| Compound | Symmetry | System | Theory | Result | experimental value |
|---|---|---|---|---|---|
| calcium nickel cobalt oxide CaNiCo$_3$O$_8$ | R$\bar{3}$m | double counting: following, kelvin: 600 | PBEsol+DMFT at 600 K, paramagnetic | paramagnetic bandgap E$_g$ calculated with DMFT 0.0 eV; DMFT long-time local moment along one axis in the paramagnetic state, maximum over sites 1.7 Bohr magnetons; maximum root-mean-square z component of the instantaneous local moment in DMFT 1.79 Bohr magnetons | - |
| KMnO2 | Cmcm | - | r2SCAN+rVV10 | largest local moment 3.05 Bohr magnetons; saturation magnetisation μ_0M_s 0.00 T; FM stabilisation energy against the most favourable competing order -96 meV per magnetic atom | - |
| barium iron oxide BaFeO$_3$ | C2/m | - | r2SCAN+U | crystallographic density D$_x$ 5.91 g/cm³; decomposition energy (negative if stable) 84 meV/atom | BaFeO3 (perovskite type): density = 6.303 g/cm³ (X-ray cell volume) |
| KSnAs | P63mc | - | HSE06 hybrid DFT | calculated minimum vertical gap between the valence and conduction bands 0.84 eV | - |
| ClIrTe | P2$_1$/m | - | r2SCAN+D4 | formation enthalpy -0.44 eV per atom | - |
| yttrium actinium niobium oxide YAcNb$_2$O$_8$ | I$\bar{4}$ | - | HSE06 hybrid DFT | calculated band gap 5.52 eV | - |
| iron oxide Fe$_3$O$_4$ | Imma | - | r2SCAN+U | saturation magnetisation μ_0M_s 0.62 T | Fe3O4 (spinel, Fd-3m): saturation magnetisation = 0.6 T (298 K) |
| manganese aluminum rhenium oxide Mn$_2$AlReO$_6$ | P2$_1$/c | - | r2SCAN meta-GGA | formation enthalpy -2.13 eV per atom | - |
| alpha-GaLiO$_2$ | R$\bar{3}$m | no spin | r2SCAN+U+rVV10 | volume 8.7 Å^3/atom | GaLiO2 (Pna21): volume = 10.75 Å³/atom (diffraction) |
| ThGe2O6 | C2/m | - | HSE06 hybrid DFT | calculated band gap 5.58 eV | - |
| AlMgPSe | Pmn2$_1$ | - | r2SCANh | calculated band gap 3.32 eV | - |
| Tl2Co4O7 | Imm2 | - | r2SCAN+U | magnetization M 0.15 μB/atom | - |
| silver copper fluoride AgCuF$_4$ | P2$_1$/c | - | r2SCAN meta-GGA | formation enthalpy -1.58 eV per atom | - |
| TlAgF6 | P42/m | - | r2SCAN meta-GGA | formation enthalpy -1.51 eV per atom | - |
| C$_2$KN$_2$Rh | Cmcm | - | r2SCAN meta-GGA | volume 16.6 Å^3/atom | - |
| Mg2MnN2 | I4/mmm | - | r2SCAN+rVV10 | magnetization M 0.00 μB/atom | - |
| W3O8 | Cmmm | - | r2SCAN meta-GGA | volume 11.4 Å^3/atom | - |
| LiDyS2 | P63mc | - | r2SCAN+rVV10 | formation enthalpy -2.12 eV per atom | - |
| NaH2BS3O12 | P1 | - | HSE06 hybrid DFT | calculated band gap 8.31 eV | - |
| cesium palladium antimonide Cs$_2$PdSb$_2$ | P4/mmm | - | r2SCAN meta-GGA | crystallographic density D$_x$ 4.70 g/cm³; decomposition energy (negative if stable) 143 meV/atom; cohesive energy 2.60 eV per atom | - |
| intermetallic Cs$_2$ThBi$_2$ | Ibam | - | r2SCAN+rVV10 | crystallographic density D$_x$ 5.60 g/cm³; decomposition energy (negative if stable) 138 meV/atom; cohesive energy 3.13 eV per atom | - |
| Hf3OsC2 | P-3m1 | - | r2SCAN meta-GGA | volume 14.3 Å^3/atom | - |
| terbium iron hydride TbFeH$_3$ | Pm$\bar{3}$m | - | DFT (PBE) | volume 8.9 Å^3/atom | - |
| sodium iron oxide NaFe$_{11}$O$_{16}$ | P1 | - | r2SCAN+U | formation enthalpy -1.66 eV per atom | - |